Calculated properties

Ta2VC2 (space group R-3m) was studied in r2SCAN meta-GGA, where its theoretical density equals 12.22 g/cm3, its E_hull (compound itself excluded from the hull) equals 66 meV per atom, its energy of cohesion equals 7.79 eV atom⁻¹ and its DOS at EF equals 0.32 per eV per atom.
chalcopyrite zinc silicon phosphide was studied in HSE06 hybrid DFT, where its B (HSE06) equals 92 GPa, its HSE06 shear modulus G equals 58 GPa and its HSE06 Young's modulus equals 143 GPa. When it is measured, the bulk modulus is 97.5 GPa (powder).
Within r²SCAN+DMFT at 600 K with a fixed double counting, paramagnetic, the vanadium ruthenium silicide VRu3Si2 (space group P-3m1) (double counting: fixed, bands: r2scan, kelvin: 600) is found to have a charge gap of the paramagnetic DMFT solution of 0.0 eV, a largest PM-state long-lived site magnetic moment along one axis calculated with DMFT of 0.74 μB and a max. local √⟨m_z²⟩ (DMFT) of 1.89 μB.
the sodium cobalt oxide Na2CoO3 (space group Cmc21) was studied in HSE06 hybrid DFT, where its calculated Eg^dir equals 2.97 eV.
The (110) surface of Pb2ScOsO6 (space group C2/m) was studied in r2SCAN meta-GGA, where its E_surf equals 1.19 J/m^2.
Within r²SCAN+rVV10, the indium ruthenium molybdenum selenide In2RuMoSe6 (space group P-1) (nonmagnetic calculation) is found to have an atomic volume of 24.4 Å3/atom.
the copper magnesium aluminum telluride CuMgAlTe3 (space group C2221) was studied in r²SCAN+rVV10, where its atomic volume equals 29.0 Å3/atom.
Within r2SCAN meta-GGA, U4Co4ZnAl intermetallic (space group P4/m) (remark: the magnetic order is undecided) is found to have a maximum on-site magnetic moment of 1.67 μB, a magnetization of 0.45 T and an absolute DOS spin polarization at EF of 29 %.
the bismuth copper oxide Bi2Cu2O5 (space group P42/m) was studied in r²SCAN+rVV10, where its magnetization M equals 0.00 μB per atom.
Within r2SCAN meta-GGA, the manganese gallium boride MnGaB (space group Pmmn) is found to have a calculated band-gap energy of 0.00 eV.
Within r2SCAN meta-GGA, the gallium hafnium oxide Ga5HfO3 (space group P21/c) (nonmagnetic calculation) is found to have a theoretical density of 6.92 g/cm3, an energy of cohesion of 4.82 eV atom⁻¹ and a DOS at EF of 0.142 per eV per atom.
NiAuB (space group Cmcm) was studied in r2SCAN meta-GGA, where its atomic volume equals 11.2 Å3/atom.
the lanthanum gallium oxide LaGa3O6 (space group Pna21) was studied in r2SCAN meta-GGA, where its formation enthalpy equals -2.49 eV atom⁻¹.
the calcium technetium oxide Ca2Tc3O8 (space group C2/m) was studied in HSE06 hybrid DFT, where its calculated Eg^dir equals 3.17 eV, its theoretical density equals 4.95 g/cm3 and its E_hull (compound itself excluded from the hull) equals 13 meV per atom.
Fe4Al2GeSi (space group P4/mmm) was studied in r2SCAN meta-GGA (remark: the magnetic order is undecided), where its magnetization M equals 0.09 μB per atom.
Within r2SCAN meta-GGA, the indium tungsten nitride InWN3 (space group P1) is found to have a theoretical density of 5.73 g/cm3, an E_hull (compound itself excluded from the hull) of 85 meV per atom, an energy of cohesion of 5.18 eV atom⁻¹ and a DOS at EF of 0.11 per eV per atom.